Relaxed structures from a DFT study of Si on S's site in Sb2S3 (Pnma)

They can include metastable forms and reference structures, such as a clean host or a free molecule. Learned potentials proposed many of the starting structures, and made any amorphous part.

A periodic cell (S35Sb24Si, charge +3, atomic moments summing to 0.5 μB), relaxed in r2SCAN+rVV10 with forces of up to 0.11 eV/Å left:
60
Lattice="0 0 -11.2231 0 -11.4668 0 -11.522 0 0" pbc="T T T"
Sb -5.778 -6.984 -10.635
Sb -9.602 -6.93 -10.327
Sb -1.947 -6.926 -10.301
S -9.61 -1.476 -10.15
S -5.777 -1.421 -10.226
S -1.928 -1.452 -10.146
S -9.638 -9.218 -9.478
S -5.781 -9.174 -9.513
S -1.939 -9.209 -9.448
Sb -7.662 -2.659 -9.083
Sb -3.864 -2.635 -9.074
Sb -0.009 -2.538 -8.798
S -7.748 -6.25 -8.75
S -3.797 -6.241 -8.737
S -0.015 -6.252 -8.634
S -7.618 -0.661 -7.365
S -3.885 -0.645 -7.369
S -11.509 -0.548 -7.325
Sb -11.519 -8.344 -7.156
Sb -7.686 -8.28 -7.186
Sb -3.837 -8.298 -7.213
S -9.587 -3.494 -6.598
S -1.912 -3.487 -6.594
S -5.726 -3.594 -6.452
S -5.768 -7.114 -5.989
S -1.914 -7.253 -5.885
S -9.608 -7.212 -5.89
Sb -5.749 -1.155 -5.723
Sb -9.568 -1.213 -5.587
Sb -1.906 -1.201 -5.589
Sb -11.493 -4.506 -5.048
Sb -7.53 -4.61 -4.861
Sb -3.897 -4.588 -4.856
S -0.03 -10.111 -4.634
S -7.735 -10.005 -4.554
S -3.85 -9.985 -4.567
S -11.513 -2.306 -3.903
S -7.737 -2.4 -3.772
S -3.735 -2.388 -3.751
Sb -1.911 -8.95 -3.385
Sb -9.665 -8.948 -3.389
Sb -5.784 -8.914 -3.217
S -5.727 -5.222 -3.062
S -9.735 -5.253 -2.925
S -1.741 -5.288 -2.904
S -9.636 -10.96 -1.794
S -5.788 -10.959 -1.782
S -1.95 -10.983 -1.809
Si -11.481 -6.061 -1.665
Sb -9.501 -3.06 -1.627
Sb -5.728 -3.107 -1.606
Sb -1.954 -3.08 -1.639
S -7.708 -8.021 -1.014
S -3.862 -8.038 -1.035
S -11.463 -4.282 -0.295
S -7.643 -4.216 -0.329
S -3.813 -4.21 -0.319
Sb -0.052 -10.451 -0.119
Sb -7.743 -10.294 -0.009
Sb -3.881 -10.306 -0.032

A periodic cell (S35Sb24Si, charge -2), relaxed in r2SCAN+rVV10:
60
Lattice="0 0 -11.2231 0 -11.4668 0 -11.522 0 0" pbc="T T T"
Sb -0.009 -10.215 -11.185
Sb -5.763 -6.992 -10.484
Sb -9.669 -6.756 -10.336
Sb -1.838 -6.76 -10.347
S -9.595 -1.528 -10.172
S -5.781 -1.461 -10.207
S -1.953 -1.543 -10.156
S -5.749 -9.211 -9.453
S -9.586 -9.123 -9.508
S -1.941 -9.125 -9.518
Sb -7.688 -2.577 -8.952
Sb -3.871 -2.581 -8.941
Sb -0.007 -2.755 -8.823
S -7.641 -6.258 -8.702
S -3.865 -6.25 -8.699
Si -0.004 -5.9 -8.659
S -7.677 -0.551 -7.421
S -3.862 -0.55 -7.422
S -0.013 -0.515 -7.41
Sb -11.508 -8.07 -7.239
Sb -7.668 -8.278 -7.129
Sb -3.818 -8.261 -7.144
S -9.633 -3.417 -6.662
S -1.89 -3.429 -6.66
S -5.757 -3.451 -6.592
S -9.526 -7.155 -5.85
S -5.739 -7.17 -5.909
S -1.947 -7.166 -5.836
Sb -9.643 -1.112 -5.699
Sb -1.907 -1.117 -5.699
Sb -5.779 -1.173 -5.627
Sb -7.675 -4.555 -4.854
Sb -3.843 -4.556 -4.853
Sb -11.521 -4.534 -4.872
S -7.736 -10.075 -4.583
S -3.823 -10.079 -4.568
S -0.01 -10.069 -4.507
S -7.69 -2.278 -3.897
S -3.837 -2.28 -3.893
S -0.002 -2.259 -3.909
Sb -9.613 -8.98 -3.272
Sb -1.931 -8.984 -3.265
Sb -5.766 -9.02 -3.16
S -9.594 -5.173 -3.112
S -5.755 -5.202 -3.124
S -1.908 -5.165 -3.109
S -5.769 -11.103 -1.785
S -9.612 -10.999 -1.739
S -1.909 -11.01 -1.734
Sb -9.553 -3.148 -1.58
Sb -5.737 -3.147 -1.603
Sb -1.921 -3.136 -1.58
S -3.932 -8.154 -1.138
S -7.595 -8.128 -1.111
S -0.001 -8.026 -1.047
S -11.496 -4.251 -0.352
S -7.636 -4.307 -0.369
S -3.839 -4.293 -0.368
Sb -7.723 -10.314 -0.025
Sb -3.811 -10.326 -0.019

A periodic cell (S35Sb24Si), relaxed in r2SCAN+rVV10 with forces of up to 0.14 eV/Å left:
60
Lattice="0 0 -11.2231 0 -11.4668 0 -11.522 0 0" pbc="T T T"
Sb -7.74 -10.264 -11.19
Sb -2.077 -7.042 -10.497
Sb -5.798 -6.934 -10.525
Sb -9.613 -6.753 -10.192
S -9.61 -1.462 -10.175
S -1.922 -1.491 -10.175
S -5.739 -1.443 -10.203
S -5.792 -9.203 -9.533
S -9.549 -9.148 -9.48
S -1.927 -9.233 -9.403
Sb -3.84 -2.559 -8.915
Sb -7.679 -2.486 -8.89
S -3.898 -6.333 -8.756
Sb -11.502 -2.576 -8.846
S -7.556 -6.233 -8.735
Si -10.881 -5.95 -7.954
Sb -0.238 -8.34 -7.397
S -11.513 -0.505 -7.375
S -7.667 -0.476 -7.387
S -3.838 -0.543 -7.398
Sb -7.674 -8.291 -7.258
Sb -3.93 -8.361 -7.115
S -9.606 -3.36 -6.638
S -5.755 -3.421 -6.62
S -1.893 -3.415 -6.635
S -9.693 -6.992 -6.282
S -2.042 -7.267 -5.906
S -5.781 -7.169 -5.925
Sb -5.751 -1.159 -5.627
Sb -9.631 -1.094 -5.61
Sb -1.924 -1.141 -5.624
Sb -3.835 -4.55 -4.873
Sb -7.667 -4.527 -4.852
Sb -0.015 -4.507 -4.943
S -3.883 -10.087 -4.616
S -7.741 -9.905 -4.559
S -0.014 -10.014 -4.499
S -7.669 -2.273 -3.851
S -3.828 -2.28 -3.896
S -11.502 -2.246 -3.908
Sb -1.95 -8.944 -3.373
Sb -5.813 -8.92 -3.311
S -9.591 -5.227 -3.158
S -1.894 -5.203 -3.156
Sb -9.69 -8.881 -3.126
S -5.739 -5.211 -3.133
S -9.626 -10.964 -1.778
S -5.7 -10.976 -1.797
S -1.954 -10.994 -1.781
Sb -9.574 -3.259 -1.586
Sb -5.719 -3.209 -1.583
Sb -1.871 -3.23 -1.561
S -7.638 -8.107 -1.138
S -0.034 -8.07 -1.043
S -3.755 -8.011 -0.93
S -11.487 -4.354 -0.319
S -3.785 -4.361 -0.331
S -7.624 -4.32 -0.34
Sb -3.907 -10.406 -0.078
Sb -0.047 -10.325 -0.079

A periodic cell (S35Sb24Si, charge +2), relaxed in r2SCAN+rVV10 with forces of up to 0.22 eV/Å left:
60
Lattice="0 0 -11.2231 0 -11.4668 0 -11.522 0 0" pbc="T T T"
Sb -11.498 -10.368 -11.149
Sb -7.574 -10.337 -11.061
Sb -3.816 -10.354 -10.967
Sb -9.435 -6.928 -10.25
Sb -5.664 -6.939 -10.237
S -9.66 -1.444 -10.209
S -5.811 -1.441 -10.185
S -1.963 -1.445 -10.144
S -5.696 -9.257 -9.376
Si -1.98 -7.117 -9.304
S -1.933 -9.25 -9.187
S -9.665 -9.138 -9.156
Sb -7.735 -2.521 -8.924
Sb -3.888 -2.545 -8.869
Sb -0.027 -2.524 -8.9
S -7.539 -6.305 -8.533
S -3.752 -6.359 -8.351
S -0.264 -6.304 -8.292
S -7.725 -0.486 -7.429
S -3.896 -0.499 -7.395
S 0.001 -0.489 -7.374
Sb -11.32 -8.503 -7.118
Sb -7.486 -8.391 -6.955
S -1.949 -3.364 -6.68
Sb -3.659 -8.386 -6.575
S -9.583 -3.406 -6.631
S -5.824 -3.4 -6.648
S -9.48 -7.309 -5.865
Sb -5.809 -1.13 -5.681
S -5.693 -7.209 -5.644
Sb -9.622 -1.142 -5.647
Sb -1.963 -1.138 -5.63
Sb -3.893 -4.507 -4.954
Sb -0.001 -4.518 -4.969
Sb -7.695 -4.544 -4.84
S 0.001 -10.038 -4.463
S -7.675 -10.1 -4.425
S -3.937 -10.154 -4.317
S -3.89 -2.252 -3.925
S -0.016 -2.266 -3.946
S -7.706 -2.3 -3.814
S -1.939 -5.068 -3.286
Sb -1.937 -9.005 -3.202
Sb -9.602 -8.93 -3.217
Sb -5.821 -8.907 -3.189
S -9.663 -5.214 -3.153
S -5.739 -5.192 -3.128
Sb -1.936 -3.066 -1.657
S -1.874 -10.969 -1.636
S -9.587 -10.923 -1.631
S -5.784 -10.92 -1.564
Sb -9.583 -3.216 -1.619
Sb -5.805 -3.198 -1.625
S -11.448 -8.07 -0.945
S -3.855 -8.127 -0.923
S -7.736 -7.947 -0.689
Sb -1.914 -6.479 -0.57
S -7.697 -4.324 -0.327
S -3.783 -4.251 -0.344
S -0.07 -4.258 -0.327

A periodic cell (S35Sb24Si, charge +2, atomic moments summing to 0.9 μB), relaxed in r2SCAN+rVV10 with forces of up to 0.24 eV/Å left:
60
Lattice="0 0 -11.2231 0 -11.4668 0 -11.522 0 0" pbc="T T T"
Sb -11.465 -10.34 -10.973
Sb -7.649 -10.329 -11.028
Sb -3.822 -10.349 -10.946
Sb -5.774 -6.959 -10.278
Sb -9.568 -6.946 -10.267
S -9.65 -1.472 -10.215
S -5.79 -1.459 -10.208
S -1.96 -1.462 -10.155
S -9.641 -9.191 -9.277
S -5.68 -9.207 -9.286
Si -1.884 -7.105 -9.332
S -1.901 -9.242 -9.195
Sb -3.886 -2.552 -8.888
Sb -0.028 -2.554 -8.887
Sb -7.715 -2.539 -8.945
S -7.658 -6.312 -8.557
S -3.635 -6.307 -8.363
S -0.136 -6.296 -8.386
S -7.713 -0.497 -7.459
S -11.516 -0.499 -7.409
S -3.896 -0.497 -7.409
Sb -7.631 -8.401 -7.029
Sb -11.486 -8.321 -6.666
Sb -3.793 -8.317 -6.705
S -9.577 -3.407 -6.653
S -5.823 -3.401 -6.66
S -1.938 -3.353 -6.703
S -9.47 -7.247 -5.759
S -5.799 -7.243 -5.759
Sb -9.626 -1.13 -5.69
Sb -5.812 -1.132 -5.69
Sb -1.958 -1.125 -5.656
Sb -11.512 -4.501 -4.98
Sb -3.886 -4.493 -4.979
Sb -7.694 -4.535 -4.854
S -11.459 -10.083 -4.396
S -7.673 -10.133 -4.42
S -3.895 -10.123 -4.358
S -3.882 -2.239 -3.961
S -0.003 -2.248 -3.965
S -7.695 -2.297 -3.818
S -1.939 -5.048 -3.311
Sb -9.539 -8.954 -3.165
Sb -5.806 -8.973 -3.153
S -9.66 -5.196 -3.164
S -5.719 -5.201 -3.162
Sb -1.933 -9.084 -3.084
Sb -1.923 -3.068 -1.651
S -1.889 -11.009 -1.577
S -9.56 -10.926 -1.562
Sb -9.57 -3.197 -1.641
Sb -5.786 -3.201 -1.647
S -5.762 -10.932 -1.548
S -11.455 -8.108 -0.927
S -3.869 -8.127 -0.913
S -7.654 -7.96 -0.71
Sb -1.911 -6.48 -0.598
S -7.676 -4.322 -0.367
S -3.768 -4.271 -0.352
S -0.059 -4.267 -0.354

A periodic cell (S35Sb24Si, charge +4), relaxed in r2SCAN+rVV10:
60
Lattice="0 0 -11.2231 0 -11.4668 0 -11.522 0 0" pbc="T T T"
Sb -7.659 -10.499 -11.215
Sb -11.492 -10.353 -11.086
Sb -3.821 -10.375 -11.082
Sb -9.46 -6.884 -10.214
Sb -5.777 -6.895 -10.205
S -9.641 -1.459 -10.208
S -5.804 -1.458 -10.211
S -1.96 -1.403 -10.137
Si -1.887 -7.06 -9.342
S -1.896 -9.207 -9.23
S -9.696 -9.155 -9.12
S -5.597 -9.165 -9.095
Sb -7.717 -2.518 -8.907
Sb -3.881 -2.475 -8.863
Sb -0.029 -2.476 -8.858
S -7.644 -6.294 -8.465
S -3.599 -6.302 -8.271
S -0.185 -6.309 -8.256
S -7.714 -0.494 -7.402
S -11.503 -0.443 -7.346
S -3.915 -0.444 -7.346
Sb -11.283 -8.573 -7.21
Sb -4 -8.572 -7.202
Sb -7.639 -8.456 -6.969
S -1.942 -3.303 -6.668
S -9.583 -3.394 -6.621
S -5.822 -3.389 -6.629
S -9.557 -7.341 -5.811
S -5.729 -7.338 -5.805
Sb -9.612 -1.131 -5.627
Sb -5.826 -1.133 -5.629
Sb -1.956 -1.096 -5.579
Sb -11.515 -4.484 -4.96
Sb -3.89 -4.477 -4.964
Sb -7.7 -4.551 -4.862
S -7.683 -10.101 -4.441
S -3.833 -10.049 -4.353
S -0.002 -10.024 -4.358
S -3.88 -2.236 -3.917
S -0.013 -2.243 -3.919
S -7.701 -2.33 -3.789
Sb -5.77 -8.858 -3.301
Sb -9.58 -8.846 -3.294
S -1.943 -5.039 -3.297
S -9.673 -5.256 -3.168
S -5.718 -5.259 -3.171
Sb -1.917 -8.995 -3.081
S -1.903 -10.975 -1.591
S -9.534 -10.903 -1.634
S -5.783 -10.909 -1.629
Sb -9.577 -3.289 -1.623
Sb -5.785 -3.299 -1.624
Sb -1.931 -3.076 -1.645
S -11.365 -8.079 -0.894
S -3.963 -8.082 -0.853
Sb -1.888 -6.451 -0.635
S -7.64 -7.981 -0.526
S -7.685 -4.394 -0.317
S -3.745 -4.299 -0.298
S -0.091 -4.288 -0.297

A periodic cell (S35Sb24Si, charge -1, atomic moments summing to 0.6 μB), relaxed in r2SCAN+rVV10:
60
Lattice="0 0 -11.2231 0 -11.4668 0 -11.522 0 0" pbc="T T T"
Sb -5.797 -6.976 -10.512
Sb -9.68 -6.776 -10.35
Sb -1.938 -6.886 -10.266
S -9.582 -1.492 -10.181
S -5.755 -1.457 -10.207
S -1.937 -1.515 -10.163
S -5.786 -9.202 -9.476
S -9.593 -9.14 -9.521
S -1.933 -9.195 -9.431
Sb -3.846 -2.573 -8.927
Sb -7.673 -2.547 -8.942
Sb -11.518 -2.665 -8.846
S -3.892 -6.282 -8.702
S -7.675 -6.24 -8.72
Si -0.009 -5.906 -8.65
S -11.512 -0.509 -7.398
S -7.661 -0.533 -7.405
S -3.845 -0.546 -7.408
Sb -0.044 -8.175 -7.279
Sb -7.704 -8.253 -7.17
Sb -3.863 -8.318 -7.097
S -1.877 -3.421 -6.659
S -9.604 -3.414 -6.646
S -5.743 -3.45 -6.595
S -5.768 -7.151 -5.922
S -1.96 -7.2 -5.873
S -9.609 -7.133 -5.94
Sb -9.625 -1.127 -5.674
Sb -1.903 -1.132 -5.675
Sb -5.757 -1.173 -5.628
Sb -7.645 -4.553 -4.855
Sb -3.814 -4.554 -4.865
Sb -11.491 -4.538 -4.864
S -3.847 -10.053 -4.589
S -7.721 -10.023 -4.557
S -0.017 -10.06 -4.505
S -11.506 -2.265 -3.901
S -7.662 -2.288 -3.878
S -3.813 -2.284 -3.894
Sb -1.932 -8.963 -3.279
Sb -9.639 -8.94 -3.263
Sb -5.786 -8.974 -3.205
S -9.579 -5.189 -3.118
S -5.726 -5.211 -3.126
S -1.886 -5.186 -3.117
S -9.615 -10.97 -1.761
S -5.73 -11.044 -1.785
S -1.945 -10.999 -1.755
Sb -9.546 -3.167 -1.588
Sb -5.709 -3.182 -1.592
Sb -1.891 -3.172 -1.577
S -7.609 -8.108 -1.124
S -3.875 -8.076 -1.044
S -0.043 -8.035 -1.036
S -7.621 -4.305 -0.361
S -11.474 -4.272 -0.341
S -3.792 -4.326 -0.342
Sb -7.731 -10.291 -0.005
Sb -3.858 -10.334 -0.044
Sb -0.014 -10.253 -0.007

A periodic cell (S35Sb24Si, charge +1, atomic moments summing to 0.5 μB), relaxed in r2SCAN+rVV10 with forces of up to 0.14 eV/Å left:
60
Lattice="0 0 -11.2231 0 -11.4668 0 -11.522 0 0" pbc="T T T"
Sb -7.705 -10.275 -11.182
Sb -2.072 -7.012 -10.506
Sb -5.753 -6.882 -10.465
Sb -9.54 -6.879 -10.418
S -9.616 -1.452 -10.179
S -1.929 -1.468 -10.182
S -5.752 -1.438 -10.2
S -9.595 -9.163 -9.464
S -5.794 -9.155 -9.471
S -1.917 -9.214 -9.412
Sb -11.513 -2.565 -8.894
Sb -7.683 -2.504 -8.897
Sb -3.85 -2.545 -8.912
S -7.603 -6.231 -8.765
S -3.859 -6.292 -8.716
Si -10.732 -6.029 -7.978
Sb -0.206 -8.387 -7.377
S -11.516 -0.53 -7.385
S -7.672 -0.491 -7.386
S -3.839 -0.536 -7.389
Sb -7.641 -8.304 -7.301
Sb -3.883 -8.34 -7.14
S -9.593 -3.394 -6.636
S -5.754 -3.432 -6.623
S -1.906 -3.434 -6.622
S -9.683 -7.032 -6.25
S -1.99 -7.252 -5.908
S -5.773 -7.182 -5.943
Sb -5.75 -1.174 -5.621
Sb -1.918 -1.166 -5.635
Sb -9.615 -1.127 -5.633
Sb -7.669 -4.534 -4.858
Sb -3.833 -4.546 -4.882
Sb -0.019 -4.525 -4.849
S -3.902 -10.053 -4.588
S -7.744 -9.904 -4.578
S -0.028 -10.047 -4.459
S -11.508 -2.259 -3.881
S -7.667 -2.284 -3.851
S -3.836 -2.288 -3.884
Sb -5.805 -8.86 -3.403
Sb -1.948 -8.908 -3.368
Sb -9.693 -8.907 -3.147
S -9.592 -5.229 -3.135
S -5.742 -5.225 -3.129
S -1.901 -5.207 -3.13
S -9.592 -10.956 -1.75
S -1.978 -10.958 -1.766
S -5.749 -10.873 -1.772
Sb -9.583 -3.233 -1.58
Sb -5.726 -3.232 -1.594
Sb -1.877 -3.215 -1.55
S -0.016 -8.058 -1.022
S -7.698 -8.021 -1.004
S -3.758 -7.981 -0.913
S -3.781 -4.355 -0.318
S -11.487 -4.337 -0.309
S -7.648 -4.317 -0.323
Sb -3.886 -10.376 -0.07
Sb -0.048 -10.328 -0.046

A periodic cell (S35Sb24Si, charge +3, atomic moments summing to 0.5 μB), relaxed in r2SCAN+rVV10:
60
Lattice="0 0 -11.2231 0 -11.4668 0 -11.522 0 0" pbc="T T T"
Sb -11.491 -10.385 -11.161
Sb -7.574 -10.39 -11.087
Sb -3.82 -10.34 -10.93
Sb -9.391 -6.894 -10.252
Sb -5.688 -6.933 -10.263
S -9.661 -1.456 -10.212
S -5.814 -1.452 -10.196
S -1.961 -1.442 -10.144
S -5.673 -9.231 -9.333
Si -1.981 -7.109 -9.307
S -1.937 -9.243 -9.179
S -9.657 -9.136 -9.153
Sb -7.732 -2.524 -8.923
Sb -3.887 -2.515 -8.856
Sb -0.032 -2.52 -8.892
S -7.538 -6.303 -8.524
S -3.75 -6.326 -8.364
S -0.301 -6.318 -8.218
S -11.517 -0.482 -7.374
S -7.73 -0.497 -7.421
S -3.902 -0.464 -7.381
Sb -11.228 -8.549 -7.224
Sb -7.526 -8.429 -6.994
Sb -3.756 -8.376 -6.672
S -1.955 -3.334 -6.671
S -9.582 -3.405 -6.621
S -5.824 -3.396 -6.643
S -9.476 -7.327 -5.888
S -5.734 -7.241 -5.692
Sb -5.819 -1.127 -5.67
Sb -9.632 -1.137 -5.639
Sb -1.957 -1.107 -5.622
Sb -11.517 -4.503 -4.958
Sb -3.894 -4.482 -4.948
Sb -7.708 -4.546 -4.842
S -7.68 -10.103 -4.437
S -0.019 -10.007 -4.444
S -3.906 -10.099 -4.328
S -0.022 -2.253 -3.941
S -3.889 -2.235 -3.923
S -7.705 -2.309 -3.807
Sb -9.608 -8.915 -3.252
S -1.943 -5.054 -3.294
Sb -5.817 -8.907 -3.211
S -9.67 -5.237 -3.157
Sb -1.909 -9.026 -3.093
S -5.732 -5.225 -3.141
S -1.885 -10.999 -1.617
S -9.56 -10.905 -1.634
S -5.786 -10.904 -1.564
Sb -9.586 -3.24 -1.626
Sb -5.792 -3.239 -1.63
Sb -1.934 -3.075 -1.647
S -11.413 -8.075 -0.927
S -3.867 -8.125 -0.905
S -7.726 -7.961 -0.656
Sb -1.893 -6.468 -0.593
S -7.702 -4.347 -0.332
S -3.77 -4.272 -0.324
S -0.073 -4.268 -0.315

A periodic cell (S35Sb24Si, charge +6), relaxed in r2SCAN+rVV10 with forces of up to 0.10 eV/Å left:
60
Lattice="0 0 -11.2231 0 -11.4668 0 -11.522 0 0" pbc="T T T"
Sb -9.435 -6.833 -10.281
Sb -5.822 -6.847 -10.278
S -9.634 -1.428 -10.165
S -5.824 -1.426 -10.183
S -1.966 -1.341 -10.103
S -1.897 -9.066 -9.33
S -9.725 -9.115 -9.211
S -5.573 -9.121 -9.195
Si -1.893 -6.961 -9.248
Sb -7.721 -2.586 -9.025
Sb -3.874 -2.453 -8.84
Sb -0.051 -2.451 -8.821
S -7.64 -6.276 -8.527
S -3.626 -6.21 -8.297
S -0.166 -6.211 -8.283
Sb -11.289 -8.538 -7.287
Sb -4.003 -8.536 -7.273
S -7.71 -0.686 -7.262
S -11.486 -0.458 -7.255
S -3.935 -0.465 -7.266
Sb -7.642 -8.476 -7.059
S -1.944 -3.352 -6.623
S -9.644 -3.54 -6.477
S -5.758 -3.546 -6.485
S -9.537 -7.325 -5.896
S -5.755 -7.322 -5.884
Sb -5.799 -1.218 -5.565
Sb -9.634 -1.212 -5.549
Sb -1.958 -1.161 -5.527
Sb -11.448 -4.535 -4.906
Sb -3.956 -4.533 -4.91
Sb -7.697 -4.672 -4.729
S -7.679 -10.113 -4.539
S -11.48 -10.023 -4.47
S -3.863 -10.042 -4.46
S -3.804 -2.369 -3.756
S -0.079 -2.364 -3.769
S -7.698 -2.433 -3.651
Sb -9.557 -8.824 -3.431
Sb -5.783 -8.838 -3.424
Sb -1.909 -8.961 -3.235
S -9.673 -5.331 -3.082
S -5.719 -5.336 -3.082
S -1.926 -5.317 -2.835
S -5.772 -10.859 -1.682
S -1.896 -10.947 -1.744
S -9.543 -10.845 -1.679
Sb -9.59 -3.29 -1.643
Sb -5.775 -3.301 -1.631
Sb -1.928 -3.059 -1.493
S -11.453 -7.932 -1.1
S -3.867 -7.933 -1.073
S -7.642 -7.94 -0.598
Sb -1.879 -6.299 -0.559
S -7.691 -4.359 -0.285
S -3.726 -4.319 -0.151
S -0.099 -4.31 -0.15
Sb -7.661 -10.455 -0.031
Sb -3.798 -10.241 -0.047
Sb 0.001 -10.226 -0.04

A periodic cell (S35Sb24Si, charge +5, atomic moments summing to 0.6 μB), relaxed in r2SCAN+rVV10:
60
Lattice="0 0 -11.2231 0 -11.4668 0 -11.522 0 0" pbc="T T T"
Sb -11.509 -10.275 -11.192
Sb -3.821 -10.296 -11.194
Sb -5.811 -6.866 -10.252
Sb -9.458 -6.854 -10.249
S -9.638 -1.443 -10.175
S -5.809 -1.437 -10.187
S -1.959 -1.354 -10.101
S -1.896 -9.128 -9.274
Si -1.888 -6.998 -9.282
S -9.712 -9.137 -9.181
S -5.587 -9.138 -9.159
Sb -7.716 -2.552 -8.963
Sb -3.872 -2.464 -8.856
Sb -0.041 -2.462 -8.836
S -7.647 -6.288 -8.501
S -3.614 -6.256 -8.265
S -0.168 -6.263 -8.251
Sb -11.288 -8.569 -7.258
S -7.71 -0.588 -7.324
S -11.492 -0.454 -7.285
S -3.92 -0.462 -7.294
Sb -4.002 -8.557 -7.245
Sb -7.644 -8.473 -7.019
S -1.94 -3.344 -6.62
S -9.605 -3.477 -6.536
S -5.79 -3.478 -6.542
S -9.546 -7.342 -5.856
S -5.75 -7.332 -5.849
Sb -9.62 -1.184 -5.587
Sb -5.806 -1.183 -5.603
Sb -1.952 -1.142 -5.54
Sb -11.487 -4.532 -4.917
Sb -3.913 -4.527 -4.917
Sb -7.694 -4.618 -4.804
S -7.681 -10.113 -4.496
S -11.506 -10.024 -4.417
S -3.848 -10.046 -4.41
S -3.844 -2.313 -3.824
S -0.038 -2.315 -3.834
S -7.699 -2.402 -3.697
Sb -9.569 -8.832 -3.379
Sb -5.776 -8.846 -3.374
Sb -1.915 -8.968 -3.162
S -9.671 -5.311 -3.118
S -5.715 -5.311 -3.116
S -1.932 -5.142 -3.097
S -1.902 -10.953 -1.679
S -9.538 -10.873 -1.661
S -5.782 -10.884 -1.66
Sb -9.58 -3.303 -1.645
Sb -5.783 -3.306 -1.636
Sb -1.93 -3.047 -1.608
S -11.416 -7.992 -1.012
S -3.914 -7.996 -0.979
S -7.647 -7.953 -0.568
Sb -1.885 -6.333 -0.57
S -7.685 -4.372 -0.293
S -3.722 -4.299 -0.235
S -0.112 -4.291 -0.227
Sb -7.666 -10.47 -0.016

A periodic cell (S35Sb24Si, charge +4), relaxed in r2SCAN+rVV10 with forces of up to 0.11 eV/Å left:
60
Lattice="0 0 -11.2231 0 -11.4668 0 -11.522 0 0" pbc="T T T"
Sb -4.181 -10.39 -11.054
Sb -9.774 -7.064 -10.456
Sb -5.902 -7.016 -10.472
Sb -2.12 -7.014 -10.378
S -9.657 -1.584 -10.255
S -1.999 -1.576 -10.302
Sb -0.084 -10.764 -10.169
S -5.814 -1.518 -10.21
S -5.823 -9.343 -9.449
S -9.706 -9.303 -9.273
S -1.959 -9.249 -9.205
Sb -3.903 -2.594 -8.912
Sb -0.082 -2.645 -8.898
Sb -7.729 -2.59 -8.821
S -7.768 -6.431 -8.744
S -3.909 -6.371 -8.692
S -0.061 -6.342 -8.593
S -0.067 -0.386 -7.76
S -7.736 -0.493 -7.451
S -3.888 -0.518 -7.476
Sb -0.068 -8.377 -7.221
Sb -7.665 -8.38 -7.077
Sb -3.982 -8.392 -7.136
S -5.807 -3.375 -6.686
S -1.923 -3.393 -6.728
S -9.682 -3.329 -6.701
S -9.582 -7.189 -5.912
S -5.786 -7.162 -5.908
S -2.03 -7.214 -5.898
Sb -5.807 -1.072 -5.764
Sb -2.043 -1.184 -5.651
Sb -9.55 -1.139 -5.576
Sb -7.7 -4.464 -4.924
Sb -3.887 -4.496 -4.886
Sb -0.068 -4.489 -4.915
S -3.788 -10.098 -4.454
S -7.616 -9.989 -4.52
S -0.281 -9.986 -4.115
S -7.762 -2.163 -3.976
S -3.834 -2.167 -4.003
S -0.044 -2.248 -3.914
Sb -2.119 -8.433 -3.611
Sb -8.669 -7.794 -3.569
Sb -5.707 -8.983 -3.312
S -1.978 -5.171 -3.186
S -9.676 -5.128 -3.185
S -5.798 -5.086 -3.209
Si -10.515 -9.36 -2.515
S -9.669 -11.179 -1.836
S -5.852 -11.017 -1.726
Sb -9.637 -3.211 -1.457
Sb -1.925 -3.228 -1.539
Sb -5.786 -3.215 -1.444
S -0.083 -8.394 -0.99
S -3.838 -8.175 -0.861
S -7.829 -8.182 -0.848
S -7.683 -4.418 -0.32
S -3.855 -4.405 -0.334
S -0.022 -4.407 -0.324
Sb -7.884 -10.562 -0.154

A periodic cell (S35Sb24Si, charge -2), relaxed in r2SCAN+rVV10:
60
Lattice="0 0 -11.2231 0 -11.4668 0 -11.522 0 0" pbc="T T T"
Sb -11.437 -10.27 -11.193
Sb -7.64 -10.305 -11.212
Sb -3.732 -10.312 -11.202
Sb -5.685 -6.984 -10.534
Sb -9.616 -6.88 -10.379
Sb -1.774 -6.882 -10.386
S -9.655 -1.512 -10.202
S -5.804 -1.52 -10.232
S -1.956 -1.532 -10.195
S -9.542 -9.202 -9.486
S -1.867 -9.207 -9.486
S -5.692 -9.149 -9.348
Sb -0.026 -2.684 -8.937
Sb -3.895 -2.602 -8.95
Sb -7.722 -2.548 -8.891
S -11.465 -6.186 -8.769
S -7.666 -6.228 -8.691
S -3.728 -6.238 -8.686
S -3.906 -0.561 -7.461
S -7.721 -0.507 -7.46
S -0.073 -0.609 -7.442
Sb -7.601 -8.253 -7.235
Sb -3.763 -8.263 -7.234
Sb -11.438 -8.595 -6.804
S -9.655 -3.483 -6.668
S -5.818 -3.453 -6.681
S -1.954 -3.472 -6.692
S -9.528 -7.208 -5.87
S -5.684 -7.205 -5.938
S -1.825 -7.224 -5.873
Sb -5.91 -1.177 -5.716
Sb -2.036 -1.177 -5.685
Sb -9.875 -1.059 -5.573
Sb -11.52 -4.561 -5.026
Sb -3.856 -4.6 -4.856
Sb -7.751 -4.546 -4.948
Si -11.433 -10.236 -4.682
S -7.625 -10.107 -4.586
S -3.847 -10.146 -4.597
S -0.059 -2.267 -3.988
S -7.698 -2.308 -3.905
S -3.88 -2.314 -3.928
Sb -1.894 -9.071 -3.383
Sb -9.543 -8.971 -3.361
Sb -5.73 -9.046 -3.276
S -9.643 -5.174 -3.196
S -5.773 -5.237 -3.156
S -1.927 -5.19 -3.17
S -5.711 -11.032 -1.752
S -9.512 -10.953 -1.723
S -1.887 -11.004 -1.722
Sb -9.595 -3.186 -1.632
Sb -5.78 -3.215 -1.649
Sb -1.955 -3.199 -1.613
S -7.533 -8.054 -0.953
S -3.851 -8.065 -0.965
S -11.466 -8.035 -0.986
S -11.519 -4.305 -0.409
S -7.698 -4.329 -0.402
S -3.83 -4.332 -0.372
